DFT results

TaNb<sub>2</sub>N<sub>3</sub> in P-6m2
functional: DFT (PBEsol)
formation energy: -1.4 eV per atom

Ca<sub>6</sub>SnBiN<sub>2</sub> in Fm-3m
functional: DFT (PBEsol)
volume: 23 Å³ per atom

Al<sub>2</sub>PAs in R3m
functional: hybrid DFT (HSE06)
calculated band gap: 2.1 eV

PtPdFe<sub>2</sub> in C2/m
functional: EAM (force field)
volume: 13 Å³ per atom

BaB<sub>2</sub>ZrO<sub>6</sub> in R-3, biaxially strained by -2% in the (0001) plane
functional: PET-MAD-S 1.6 (machine-learned potential)
volume: 13 Å³ per atom
observed: unstrained BaB2ZrO6 (R3c): volume = 13.07 Å³/atom (diffraction)

W<sub>6</sub>PtCu in Pm-3
functional: PET-OMat-S (machine-learned potential)
shear modulus (Hill average): 88.02 GPa
Young's modulus (Hill average): 238.1 GPa
elastic constant C11: 507.8 GPa
elastic constant C12: 149.1 GPa
elastic constant C44: 52.27 GPa

cubic perovskite BaMoO<sub>3</sub>, ε<sub>biax</sub> = +2% in the (110) plane, all other strains zero
functional: rev-vdW-DF2
calculated band gap: 0.0 eV

Zr3N2O3 in Cmcm, +2.4% biaxial strain in the (001) plane
functional: DFT (PBE)
electron effective mass: 1.01 electron masses

TiTe<sub>2</sub>, 2D form
functional: DFT (PBEsol)
remark: doubtful
work function: 4.9 eV

cubic LaAlO<sub>3</sub>, uniaxially strained by +1.5% along [111]
functional: DFT-LDA
volume: 11 Å³ per atom
observed: unstrained LaAlO3 (Pm-3m): volume = 11.08 Å³/atom (diffraction)

CdHgTe2 in P3m1
functional: hybrid DFT (HSE06)
calculated smallest direct gap: 0.466 eV

α-Ta2C in P-3m1
functional: DFT (PBEsol)
volume: 14 Å³ per atom
observed: volume = 13.77 Å³/atom (293 K, diffraction)

Al2TeSe, sheet
functional: DFT-LDA
hole mass (harmonic mean over directions): 0.235 m_e

Hf<sub>2</sub>TiIrSi<sub>4</sub> in Pm
functional: PET-OMAD-S (machine-learned potential)
bulk modulus: 153 GPa

4H-ZnS in P63mc
functional: DFT (PBE)
energy relative to the R3m structure: 0.51 meV/atom

YScAlN<sub>3</sub> in Imm2, biaxially strained by +1.2% in the (001) plane
functional: DFT (r2SCAN)
remark: doubtful
electron effective mass: 0.34 electron masses

VAlO<sub>3</sub> in R-3, ε<sub>biax</sub> = -4.5% in the (0001) plane, all other strains zero
functional: DFT (PBE)
magnetic moment: 0.2 μB per atom

ZrTi<sub>3</sub>N<sub>4</sub> in R-3m, ε<sub>biax</sub> = +3% in the (0001) plane, all other strains zero
functional: DFT (PBE)
mean distance to the nearest neighbour: 2.202 Å
shortest distance from Ti to its first shell of neighbours: 2.189 Å
longest distance from Ti to its first shell of neighbours: 2.194 Å

pyrochlore Pb2Ta2O7 in Fd-3m
functional: DFT (PBE)
density: 9.322 g/cm³
mean distance to the nearest neighbour: 2.106 Å
lattice constant a: 10.82 Å
mean distance from the Pb site to its 2 nearest neighbours: 2.342 Å

W<sub>2</sub>MoO<sub>9</sub> in Cmmm
functional: DFT (PBEsol)
remark: doubtful: the gap is so narrow that the bands may be inverted
hole mass (harmonic mean over directions): 1.855 m_e

Pd<sub>6</sub>GeSi<sub>2</sub> in P-6
functional: DFT (r2SCAN)
density of states within about 0.2 eV of the Fermi level: 0.203 states/eV per atom

K<sub>3</sub>Au<sub>3</sub>Bi<sub>2</sub> in P-6m2
functional: DFT (r2SCAN)
density: 7.786 g/cm³
mean distance to the nearest neighbour: 3.036 Å
lattice constant a: 5.341 Å
lattice constant c: 9.722 Å
mean distance from the Au site to its first shell of neighbours: 3.380 Å

Ca<sub>2</sub>Cd<sub>6</sub>SiGe in P4mm, -2.4% uniaxial deformation along [001], cell otherwise fixed
functional: MACE-MPA-0 (machine-learned potential)
energy relative to the unstrained cell: 3.123 meV/atom
uniaxial stress, positive in tension: -1.733 GPa

SiGe in P63/mmc
functional: DFT-LDA
formation energy: 0.3 eV per atom